First-principles data

| Formula | Space group | System | Method | Atomic volume [Å³/atom] | observed |
|---|---|---|---|---|---|
| Cu₄TiS₄ | I4̄2m | - | MACE-MPA-0 (machine-learned potential) | 17.5 | - |
| rutile nickel difluoride | - | +0.8% equibiaxial strain in (001) | r2SCAN meta-GGA | 11.1 | unstrained NiF2 (P42/mnm): volume 11.11 Å³/atom (diffraction) |
| TaMoC2 | P4/mmm | -2% uniaxial strain along [110] | AM05 | 10.4 | - |
| RuCuAl | Fmmm | uniaxially strained by +0.8% along [001] | DFT (PBEsol) | 13.3 | - |
| SrTiSi₂ | Pmc2₁ | under 4 GPa pressure | PET-OMAD-S (machine-learned potential) | 20.2 | - |
| In7GaN8 | P3m1 | - | DFT (PBEsol) | 15.0 | - |
| alpha-quartz GeO2 | P3121 | - | rSCAN | 13.5 | volume 13.53 Å³/atom (diffraction) |
| HgZnTe2 | R3m | +1.2% biaxial strain in the (0001) plane | Stillinger-Weber (force field) | 31.3 | - |
| Mg₂CuHgO₄ | R3m | - | PBE+D3(BJ) | 10.6 | - |
| AgCuAl₂ | P6̄m2 | - | r2SCAN meta-GGA | 14.9 | - |
| Ba2SrCaTi4O12 | I4/mmm | -2% biaxial strain in the (110) plane | r²SCAN+rVV10 | 11.8 | - |
| MgTi₄O₈ | R3̄m | +1% equibiaxial strain in (0001) | MACE-MPA-0 (machine-learned potential) | 11.8 | - |
| RuNi | P2/m | - | DFT (PBE) | 12.4 | - |
| TiPtSi₂ | Pmmm | - | DFT (PBEsol) | 13.9 | - |
| 2H-gallium(III) arsenide | - | - | GFN1-xTB (tight binding) | 24.1 | GaAs (F-43m): volume 22.59 Å³/atom (diffraction) |
| HfCrAlC | P63mc | - | DFT (PBE) | 13.8 | - |